Calculated properties

1. Mg3Cd3S5Se (Pm), Al incorporated on the Mg sublattice (Al_{Mg}) (site 3 of 3), 1 of 6 replaced: r2SCAN lattice constant a 7.105 Å, lattice constant b 4.108 Å, lattice constant c 10.14 Å, mean distance from the doped site to its 4 nearest neighbours 2.322 Å, change in volume per atom 0.473 %
2. 6R-tantalum disulfide, Er incorporated on the Ta sublattice (Er_{Ta}) (site 1 of 2), 1 of 8 replaced: rVV10 lattice constant a 3.453 Å, lattice constant c 35.72 Å, mean distance from the doped site to its 6 nearest neighbours 2.616 Å, change in volume per atom 3.399 %
3. niobium tin carbide (Cmcm): r2SCAN lattice constant a 3.265 Å, lattice constant b 5.651 Å, lattice constant c 13.79 Å, density 8.262 g/cm³, mean distance to the nearest neighbour 2.396 Å, mean distance from Sn to its 12 nearest neighbours 3.122 Å [expt.: Nb2SnC (P63/mmc): density = 8.4 g/cm³ (theoretical density from lattice parameters)]
4. CsBeBr3 (Cmc21), S incorporated on the Br sublattice (S_{Br}) (next to 2 Be), 1 of 18 replaced: r2SCAN lattice constant a 7.575 Å, lattice constant b 14.19 Å, lattice constant c 6.261 Å, mean distance from the doped site to its 2 nearest neighbours 2.072 Å, change in volume per atom -0.188 %
5. AlB2-type tantalum diboride (P6/mmm): r2SCAN lattice constant a 3.091 Å, lattice constant c 3.304 Å, density 12.30 g/cm³, mean distance to the nearest neighbour 2.000 Å, shortest distance between two atoms 1.785 Å [expt.: a = 3.098, c = 3.227 Å, density = 12.6 g/cm³ (AlB2 type, X-ray)]
6. YNi4Ga6 (P-6m2): r2SCAN lattice constant a 6.867 Å, lattice constant c 3.896 Å
7. CsTlTe (P3m1), Hg incorporated on the Tl sublattice (Hg_{Tl}), 1 of 9 replaced: r2SCAN lattice constant a 5.042 Å, lattice constant c 6.229 Å, mean distance from the doped site to its 3 nearest neighbours 3.211 Å, change in volume per atom -1.426 %
8. Y4C5 (Pbam), Si incorporated on the C sublattice (Si_{C}) (site 3 of 3), 1 of 20 replaced: r2SCAN lattice constant a 6.527 Å, lattice constant b 12.34 Å, lattice constant c 3.718 Å, mean distance from the doped site to its nearest neighbour 1.768 Å, change in volume per atom 3.396 %
9. Mg4Au3In (R-3m): r2SCAN lattice constant a 4.709 Å, lattice constant c 23.16 Å, density 8.994 g/cm³, mean distance to the nearest neighbour 2.800 Å, shortest distance between two atoms 2.727 Å
10. CdZn5Se6 (Cm): r2SCAN lattice constant a 15.08 Å, lattice constant b 4.045 Å, lattice constant c 9.686 Å
11. HfZr3Se6Te2 (Cm), Br incorporated on the Se sublattice (Br_{Se}) (site 4 of 6), 1 of 24 replaced: r2SCAN+D3(BJ) lattice constant a 26.46 Å, lattice constant b 3.825 Å, lattice constant c 6.619 Å, mean distance from the doped site to its 3 nearest neighbours 2.841 Å, change in volume per atom -0.025 %
12. Cd2Zn5S6Te (R3m): r2SCAN lattice constant a 3.974 Å, lattice constant c 68.78 Å
13. TiRu5Si4 (P4/mmm): r2SCAN lattice constant a 2.946 Å, lattice constant c 14.69 Å, density 8.667 g/cm³, mean distance to the nearest neighbour 2.536 Å, shortest distance between two atoms 2.516 Å
14. TaMo6 (R-3): r2SCAN lattice constant a 11.83 Å, lattice constant c 2.757 Å
15. MgZnMo2N4 (P-3m1): r2SCAN lattice constant a 2.900 Å, lattice constant c 10.82 Å
16. VNbCSn (P-3m1), Zr incorporated on the vanadium sublattice (Zr_{V}), 1 of 8 replaced: r2SCAN lattice constant a 3.214 Å, lattice constant c 13.47 Å, mean distance from the doped site to its 3 nearest neighbours 2.251 Å, change in volume per atom 2.177 %
17. IrGe4 (P3121), Ru incorporated on the Ir sublattice (Ru_{Ir}), 1 of 6 replaced: r2SCAN lattice constant a 6.237 Å, lattice constant c 7.803 Å, mean distance from the doped site to its 8 nearest neighbours 2.528 Å, change in volume per atom -0.017 %
18. B1 magnesium selenide, Mo incorporated on the Mg sublattice (Mo_{Mg}), 1 of 27 replaced: r2SCAN lattice constant a 5.478 Å, mean distance from the doped site to its 6 nearest neighbours 2.694 Å, change in volume per atom 0.270 %
19. RbInBiH (R3m): r2SCAN lattice constant a 4.712 Å, lattice constant c 20.24 Å
20. W3Mo5 (P4mm): r2SCAN lattice constant a 4.466 Å, lattice constant c 6.317 Å
21. Fe5Ni3B4 (Amm2): r2SCAN lattice constant a 7.132 Å, lattice constant b 4.249 Å, lattice constant c 7.112 Å
22. La2FeZnC (P4/mmm): r2SCAN lattice constant a 5.342 Å, lattice constant c 3.662 Å
23. Bi4As3 (R-3m): r2SCAN lattice constant a 4.170 Å, lattice constant c 39.01 Å
24. HfW2TiO8 (Cmm2), H incorporated on the O sublattice (H_{O}) (site 1 of 4), doped with 6.25% hydrogen: r2SCAN lattice constant a 6.815 Å, lattice constant b 6.863 Å, lattice constant c 5.832 Å, mean distance from the doped site to its 3 nearest neighbours 2.008 Å, change in volume per atom -0.432 %
25. K8Na3Tl13 (R-3m): r2SCAN lattice constant a 11.13 Å, lattice constant c 23.37 Å [expt.: a = 11.089, c = 23.154 Å (X-ray diffraction)]
26. SiSb4Te7 (P-3m1), Ge incorporated on the Sb sublattice (Ge_{Sb}) (site 1 of 2), 1 of 12 replaced: r2SCAN+rVV10 lattice constant a 4.217 Å, lattice constant c 23.84 Å, mean distance from the doped site to its 6 nearest neighbours 3.033 Å, change in volume per atom -1.540 %
27. Sc2Co3Ga (R-3m): PBEsol lattice constant a 4.970 Å, lattice constant c 11.46 Å
28. Ti2Mo2Ru (I4/mmm), Mg incorporated on the Ti sublattice (Mg_{Ti}), 1 of 10 replaced: r2SCAN lattice constant a 3.112 Å, lattice constant c 15.71 Å, mean distance from the doped site to its 14 nearest neighbours 2.901 Å, change in volume per atom 0.325 %
29. MgMnCo3O8 (C2): PBEsol lattice constant a 9.617 Å, lattice constant b 5.559 Å, lattice constant c 6.838 Å
30. chalcopyrite-type zinc tin antimonide, Al incorporated on the Sn sublattice (Al_{Sn}), 1 of 8 replaced: r2SCAN lattice constant a 6.273 Å, lattice constant c 12.65 Å, mean distance from the doped site to its 4 nearest neighbours 2.686 Å, change in volume per atom -1.452 %
31. HfMnIr2 (Fm-3m), Ru incorporated on the Ir sublattice (Ru_{Ir}), 1 of 16 replaced: r2SCAN lattice constant a 6.327 Å, mean distance from the doped site to its 8 nearest neighbours 2.725 Å, change in volume per atom -0.249 %
32. AsP3 (R3): r2SCAN lattice constant a 7.917 Å, lattice constant c 4.564 Å